crystal & space group & method & result & measured \\
\hline
VWO4 & I41md & r²SCAN & calculated energy gap 0.0 eV & - \\
α-MnSe & Fm$\bar{3}$m & HSE06 & calculated lowest direct bandgap 3.06 eV & MnSe (F-43m): band gap = 3.4 eV (film) \\
Sc3Ni2Cu5Zn4 & R-3m & r²SCAN & volume per atom 14 A^3/atom & - \\
Ag3PSe4 & I-42m & HSE06 & calculated lowest direct bandgap 1.38 eV & - \\
NiPdF$_{4}$ & I$\bar{4}$m2 & r2SCAN+U fit to orders & T_N^MF (total-energy mapping) 517 K & - \\
MgNi$_{4}$In & F$\bar{4}$3m & PBE & ρ$_{calc}$ 7.61 g/cm3; E$_{compound}$ − E$_{competing}$ phases 13 meV atom⁻¹; cohesion energy 3.97 eV per atom; DOS at E$_{F}$ 0.98 per eV per atom & - \\
TaGe2 & P6222 & PBE & volume per atom 16 A^3/atom & volume = 15.79 Å³/atom (diffraction) \\
NiCrO$_{3}$ & R3c & r2SCAN+rVV10 & ΔE$_{f}$ -1.8 eV per atom & - \\